DFT results

When NiInSn2 (space group P-6m2) is calculated with DFT-PBEsol (remark: doubtful), the N(E) within ~0.2 eV of E_F is 0.607 states/eV per atom. In experiments on BaYMn2O5 (P4/nmm), the ordered moment is 3.91 μB (for Mn, powder neutron diffraction). We ran BLYP on BaYMn2O5 (space group P4/mmm) (remark: not the ground state) and found that its N(E) within ~0.2 eV of E_F is 0.299 states/eV per atom, its DOS spin polarization near E_F is 7.09 % and its maximum local spin moment is 3.525 Bohr magnetons. When CaF2-type CoSi2 is calculated with DFT (LDA), the N(E) within ~0.2 eV of E_F is 0.333 states/eV per atom and the average v_F is 7.652 10⁵ m/s. We ran AM05 on CoNiCuAl3 (space group P3m1) and found that its N(E) within ~0.2 eV of E_F is 0.406 states/eV per atom. We ran revPBE on PbGe2Si7 (space group R3m) and found that its N(E) within ~0.2 eV of E_F is 0.101 states/eV per atom. We ran WC on Ta2AgCu3 (space group P3m1) and found that its N(E) within ~0.2 eV of E_F is 0.640 states/eV per atom. When MoSi2-type Ti2Pd (space group I4/mmm) is calculated with DFT-PBE, the N(E) within ~0.2 eV of E_F is 0.657 states/eV per atom, the average v_F is 3.960 10⁵ m/s, the isotropically averaged Drude plasma energy is 4.385 eV, the ħω_p,ab is 4.598 eV, the ħω_p,c is 3.926 eV and the mean ρ_0 × λ over crystal directions is 11.39 10⁻¹⁶ Ω m². When InGaBSb3 (space group P3m1) is calculated with SCAN, the N(E) within ~0.2 eV of E_F is 0.109 states/eV per atom. When BaIn4Si3 (space group P4/mmm) (+2.4% uniaxial strain along [100], other dimensions held) is calculated with revPBE, the N(E) within ~0.2 eV of E_F is 0.478 states/eV per atom, the strain energy is 2.114 meV/atom and the longitudinal stress in uniaxial tension (+) or compression (−) is 0.924 GPa. Experiment gives Au (Fm-3m) a shear modulus of 27 GPa (approximate value), a Young's modulus of 77 GPa (293 K), a C11 of 192.3 GPa (single crystal, 300 K, adiabatic) and a C12 of 157 GPa (single crystal, 298 K, adiabatic). We ran r2SCAN+rVV10 on Au (space group Fm-3m) and found that its N(E) within ~0.2 eV of E_F is 0.271 states/eV per atom, its average v_F is 14.17 10⁵ m/s, its G_VRH is 20.69 GPa, its Young's modulus (Voigt–Reuss–Hill average) is 59.60 GPa, its elastic constant C11 is 181.5 GPa and its elastic constant C12 is 157.9 GPa. When SrIn2Al2 (space group Imm2) is calculated with DFT-PBE, the N(E) within ~0.2 eV of E_F is 0.270 states/eV per atom. When PbSi3C2Ge2 (space group P3m1) (at 4 GPa) is calculated with DFT-PBEsol, the N(E) within ~0.2 eV of E_F is 0.211 states/eV per atom. We ran DFT-r2SCAN on ZrTiSi2 (space group P-6m2) and found that its N(E) within ~0.2 eV of E_F is 0.213 states/eV per atom. We ran PBE+D3 on ZnGeN2 (space group P-6m2) and found that its N(E) within ~0.2 eV of E_F is 0.379 states/eV per atom and its average v_F is 3.175 10⁵ m/s. We ran WC on Hf2Zr2NbN5 (space group R-3m) and found that its N(E) within ~0.2 eV of E_F is 0.311 states/eV per atom. We ran DFT-PBEsol on TlAl2 (space group P-3m1) and found that its N(E) within ~0.2 eV of E_F is 0.422 states/eV per atom and its average v_F is 12.09 10⁵ m/s. We ran RPBE on RuNiCuAl (space group P4mm) (+1% uniaxial strain along [001]) and found that its N(E) within ~0.2 eV of E_F is 1.065 states/eV per atom, its average v_F is 2.491 10⁵ m/s, its strain energy is 0.358 meV/atom and its longitudinal stress in uniaxial tension (+) or compression (−) is 0.843 GPa. When ZnGe2SnTe5 (space group P3m1) is calculated with DFT (LDA), the N(E) within ~0.2 eV of E_F is 0.527 states/eV per atom. When InB2N2Sb (space group P3m1) (at 3 GPa) is calculated with rev-vdW-DF2, the N(E) within ~0.2 eV of E_F is 0.129 states/eV per atom. We ran DFT-PBEsol on CdMg2Sn (space group F-43m) (remark: doubtful) and found that its N(E) within ~0.2 eV of E_F is 0.421 states/eV per atom. When NbW2CN2 (space group P-6m2) is calculated with DFT-r2SCAN, the N(E) within ~0.2 eV of E_F is 0.280 states/eV per atom. We ran DFT-PBE on rhombohedral Ni3S2 (-1.5% biaxial strain in the (0001) plane) and found that its N(E) within ~0.2 eV of E_F is 0.414 states/eV per atom, its strain energy is 5.350 meV/atom and its average in-plane normal stress (+ tensile, − compressive) is -4.373 GPa. We ran revPBE on Pt3Co2Ni (space group Cmmm) and found that its N(E) within ~0.2 eV of E_F is 1.057 states/eV per atom, its DOS spin polarization near E_F is -57.26 % and its maximum local spin moment is 1.886 Bohr magnetons. We ran DFT-r2SCAN on HfZrSi2 (space group Cmmm) (on the lattice of HfTiSi2) and found that its N(E) within ~0.2 eV of E_F is 0.383 states/eV per atom and its average v_F is 5.244 10⁵ m/s. We ran DFT-r2SCAN on CoPtPdAg (space group Pmmm) and found that its N(E) within ~0.2 eV of E_F is 0.698 states/eV per atom, its average v_F is 4.656 10⁵ m/s, its DOS spin polarization near E_F is -54.60 % and its maximum local spin moment is 2.298 Bohr magnetons. When AuAg2Ga2 (space group Aea2) is calculated with DFT-PBE (remark: doubtful), the N(E) within ~0.2 eV of E_F is 0.352 states/eV per atom. We ran DFT-r2SCAN on Sc2Ru3Ni3C2 (space group P-4m2) (-1% biaxial strain in the (001) plane) and found that its N(E) within ~0.2 eV of E_F is 0.608 states/eV per atom, its strain energy is 3.088 meV/atom and its average in-plane normal stress (+ tensile, − compressive) is -4.073 GPa. We ran DFT-PBEsol on Cu7Zn (space group P2/m) (-1% uniaxial strain along [100]) and found that its N(E) within ~0.2 eV of E_F is 0.322 states/eV per atom and its longitudinal stress in uniaxial tension (+) or compression (−) is -1.646 GPa. When monoclinic BaBiO3 (space group C2/m) (+2.25% shear strain between [010] and [001]) is calculated with RPBE (remark: doubtful), the N(E) within ~0.2 eV of E_F is 0.088 states/eV per atom. We ran DFT (LDA) on WMoSiN (space group Pmm2) (+3% uniaxial strain along [010], other dimensions held) and found that its N(E) within ~0.2 eV of E_F is 0.413 states/eV per atom and its average v_F is 3.777 10⁵ m/s. When LiMg2Hg (space group Fm-3m) is calculated with DFT-PBE, the N(E) within ~0.2 eV of E_F is 0.258 states/eV per atom and the average v_F is 11.18 10⁵ m/s. When CdNi3O4 (space group Pm-3m) (+1% uniaxial strain along [111]) is calculated with DFT (LDA), the N(E) within ~0.2 eV of E_F is 0.836 states/eV per atom.